r2SCAN meta-GGA run on SrPd2In (P63/mmc) finished: shear modulus G = 25 GPa, Young's modulus = 65 GPa
the study of a defect (r²SCAN, along one configuration coordinate) run on α-Si3N4, B dopant on a Si site (BSi) finished: full width at half maximum of the defect emission at 300 K = 0.65 eV, Huang-Rhys factor of the defect = 8.1
DFT (PBEsol) run on intermetallic Sr5Sn3 (I4/mcm, No. 140) finished: D_calc = 4.52 g/cm^3, energy relative to competing phases = 2 meV atom⁻¹, DOS(E_F) = 0.46 per eV per atom
r2SCAN meta-GGA run on lead lutetium oxide (Pb2Lu2O7) (Fd-3m, No. 227) finished: D_calc = 9.89 g/cm^3, energy relative to competing phases = 53 meV atom⁻¹, cohesion energy = 5.36 eV/atom
r²SCAN+rVV10 run on strontium bismuth telluride (SrBi2Te4) (R-3m, No. 166) finished: atomic volume = 35.9 Å^3/atom
r²SCAN+rVV10 run on K2SiAs2 (Ibam, No. 72), (010) facet finished: γ_surf = 0.28 J/m²
RPBE run on Zr10ReSb5 (I422), (100) surface finished: DFT-RPBE adsorption energy E_ad of molecularly adsorbed N2 = -2.71 eV
r²SCAN+rVV10 run on CrSeCl (Pmmn, No. 59) finished: barrier height for layer gliding = 6.32 meV/Å^2, interlayer slip barrier (harder-to-shear interface if there are two) = 6.32 meV/Å^2
DFT-LDA run on zirconium niobium carbide (ZrNb5C4) (C2/m, No. 12) finished: D_calc = 7.73 g/cm^3, energy relative to competing phases = 77 meV atom⁻¹, DOS(E_F) = 0.44 per eV per atom
r²SCAN+rVV10 run on BiGeTe3 (P-31m, No. 162), (0001) facet finished: γ_surf = 0.14 J/m²
HSE06 hybrid DFT run on magnesium vanadium oxide (Mg4V2O9) (P-3c1, No. 165) finished: calculated E_gap = 3.51 eV
optB86b-vdW run on lithium copper aluminum telluride (LiCuAl2Te4) (I-42m, No. 121) finished: weighted surface energy γ̄ (Wulff shape) = 0.52 J/m², particle flatness (Wulff model) = 1.2, elongation of the equilibrium morphology = 1, equilibrium morphology sphericity = 0.94, E_form (5 nm NP) = -0.372 eV/atom
r2SCAN meta-GGA run on alpha-SrSiO3 (C2/c, No. 15), neutral Si vacancy (VSi), Si-rich finished: formation enthalpy = 11.78 eV
r2SCAN meta-GGA run on nickel indium germanide (Ni2InGe) (P2_1/c, No. 14) finished: atomic volume = 14.8 Å^3/atom
r2SCAN meta-GGA run on La2MnTiO6 (P21/c), (111) surface finished: IP = 4.11 eV
r²SCAN+U run on Cu3MgFe2O8 (C2/m) finished: calculated E_gap = 0.00 eV
r²SCAN+rVV10 run on intermetallic Na5SnBi4 (P4/mmm, No. 123) finished: ΔH_f = -0.35 eV/atom
r2SCAN meta-GGA run on GeSi2O6 (Ibam, No. 72) finished: ΔH_f = -2.58 eV/atom
r2SCAN meta-GGA run on Ag18PdN6Se5O18 (P1, No. 1), (10-1) facet finished: γ_surf = 0.49 J/m²
r²SCAN+rVV10 run on lanthanum manganese antimonide (LaMnSb3) (Pbcm, No. 57) (remark: the magnetic order is undecided) finished: highest magnetic moment on any atom = 3.64 μ_B, magnetization = 0.29 T, magnitude of the spin polarisation P at the Fermi energy = 8 %, E(lowest non-FM order) − E(FM) = 2 meV per magnetic atom
r²SCAN+rVV10 run on strontium gallium arsenide (Sr3Ga2As4) (C2/c, No. 15) finished: net spin moment = 0.00 Bohr magnetons per atom
r2SCAN meta-GGA run on zirconium palladium antimonide (Zr5PdSb3) (P6_3/mcm, No. 193), (10-10) facet finished: γ_surf = 1.20 J/m²
r2SCAN meta-GGA run on BaSeO3 (P2_1/m, No. 11) finished: hole polaron level above the VBM = 1.68 eV, self-trapped hole (STH) binding energy = 0.61 eV, depth of the self-trapped hole level on O = 0.00 eV
optB86b-vdW run on calcium tin nitride (Ca8SnN2) (Immm, No. 71) finished: D_calc = 2.58 g/cm^3, energy relative to competing phases = 41 meV atom⁻¹, DOS(E_F) = 0.36 per eV per atom
RPBE run on Ti3B4 (Immm), (001) surface (remark: on (001), nearest to Ti) finished: activation barrier E_a for dissociating gaseous N2 on the surface, calculated with the RPBE functional = 0.02 eV
DFT (PBEsol) run on intermetallic BaSr3 (Pm-3m, No. 221) finished: ΔH_f = 0.01 eV/atom
r2SCAN meta-GGA run on hollandite TiO2, (110) facet finished: IP = 8.21 eV; vs lab value: TiO2 (P42/mnm): ionisation energy 8 eV ((110) face)
r2SCAN meta-GGA run on intermetallic CoSn3 (Cmce, No. 64) finished: D_calc = 8.15 g/cm^3, energy relative to competing phases = 93 meV atom⁻¹, cohesion energy = 3.50 eV/atom, DOS(E_F) = 0.33 per eV per atom
HSE06 hybrid DFT run on zirconium tungsten oxide (ZrW2O8) (C2/c, No. 15) finished: ΔH_f = -2.49 eV/atom
r²SCAN+rVV10 run on rubidium aluminum oxide (RbAlO2) (Fd-3m, No. 227) finished: shear modulus G = 47 GPa, Young's modulus = 122 GPa
HSE06 hybrid DFT run on HfGe16Si15S48 (P1, No. 1) finished: calculated band-gap energy (incl. SOC) = 2.91 eV
r²SCAN+U run on lithium chromium oxide (Li4CrO4) (Cmcm, No. 63), (110) facet finished: energy of adsorption E_ad of H bound to an anion = 0.57 eV